Computed values

According to PW91, Cd2AsH (P4/mmm) has a formation enthalpy of 0.20 eV per atom.
At the LDA level, AlB3N2As2 (Pmm2) (remark: doubtful) shows an orientationally averaged effective hole mass (harmonic average) of 0.271 m_e.
At the PBE+D3(BJ) level, tsumoite (bismuth monotelluride) shows a lattice parameter along the a axis of 4.425 Å, a c of 23.83 Å, a D_calc of 8.299 g/cm^3, a mean nearest-neighbour distance of 3.102 Å and a shortest interatomic distance involving Bi of 3.061 Å. Measurements on BiTe (P-3m1) find a = 6.47 Å (298 K) and a density of 8.23 g/cm³ (tsumoite).
At the GGA-PBE level, ZnGeN2 (R3m) shows a cell volume per atom of 12.0 Å³ per atom. Measurements on ZnGeN2 (Pna21) find a volume of 11.40 Å³/atom (diffraction).
According to PET-OMAD-S (machine-learned potential), Ga7As6Sb (R3m) (remark: without LO-TO splitting) has a highest phonon wavenumber at q = 0 (without LO–TO splitting) of 263 cm^-1.
At the PW91 level, Rb2WCl6 (Fm-3m) (at the lattice parameters of Cs2WCl6) shows a near-Fermi-level density of states (DOS, window half-width ≈ 0.2 eV) of 1.452 states/eV per atom.
According to LDA, In2PSb (P3m1) (+0.5% uniaxial strain along [0001]) has a cell volume per atom of 29.2 Å³ per atom.
At the TPSS level, titanium(IV) oxide (TiO2) (P6222) (remark: doubtful) shows an orientationally averaged effective hole mass (harmonic average) of 1.716 m_e. Experimentally, TiO2 (anatase, I41/amd) has a hole mass of 0.8 m_e (298 K).
At the PET-OMat-S (machine-learned potential) level, ordered Hf0.5Ti0.5N (P4/mmm) (biaxially strained by +1.5% in the (001) plane) (remark: without LO-TO splitting) shows a highest phonon wavenumber at q = 0 (without LO–TO splitting) of 543 cm^-1.
At the HSE06@PBE level, In3Cl2I (P-6m2) shows a theoretical E_g of 1.65 eV.
At the PET-OMat-S (machine-learned potential) level, Cd3ZnTe2Se2 (Cmm2) (biaxially strained by +1% in the (010) plane) shows a cell volume per atom of 31.7 Å³ per atom.
At the SevenNet-0 (machine-learned potential) level, K3TaNb2O9 (P4mm) (remark: without LO-TO splitting) shows a highest phonon wavenumber at q = 0 (without LO–TO splitting) of 842 cm^-1.